Crystal  Symmetry  Case  Method  Remark  Result  observed
Cs3ScBr6  Fm-3m  -  MS2  doubtful  electron band mass 2.11 m_0  -
2H-CuScO2  P63/mmc  -  DFT-PBE  -  calculated minimum vertical band gap 2.348 eV  CuScO2 (3-layer polytype, R-3m): optical gap = 3.88 eV (powder, UV-vis absorption spectra)
AlYO3  P3m1  -  SevenNet-0 (machine-learned potential)  without LO-TO splitting  ω_max(Γ) 777 cm^-1  -
FeMnPd6  P4/mmm  at the lattice parameters of MnFeNi6  MS2  -  net spin moment 1.02 μB/atom  -
C4SiTa3  P-43m  -  PET-OMat-S (machine-learned potential)  -  compression modulus 199 GPa  -
hexagonal MoP  -  under uniaxial strain of -3% in the [11-20] direction  DFT-PBEsol  without LO-TO splitting  ω_max(Γ) 420 cm^-1  unstrained MoP (P-6m2): highest zone-centre phonon = 409 cm⁻¹ (single crystal, Raman at room temperature)
ordered Hf0.5Ti0.5Ge  Amm2  (001) plane strained biaxially by +3%  PET-OMAD-S (machine-learned potential)  -  V/N 17.4 Å³/atom  -
C2Cd2Re  Imm2  -  DFT-PBEsol  -  formation enthalpy 1.08 eV atom⁻¹  -
Ga2AlP3  P3m1  -  DFT-r2SCAN  -  V/N 20.6 Å³/atom  -
I2K2Na2O  I4/mmm  at p = 4 GPa  HSE06@PBE  -  calculated bandgap energy 3.20 eV  -
ordered SnS1.75Se0.25  R3m  -  DFT-r2SCAN  doubtful: it includes the strain energy of another functional's geometry  formation enthalpy -0.48 eV atom⁻¹  -
PdNi3Si4  Pm  +1.2% uniaxial strain along [001]  WC  -  calculated bandgap energy 0.00 eV  -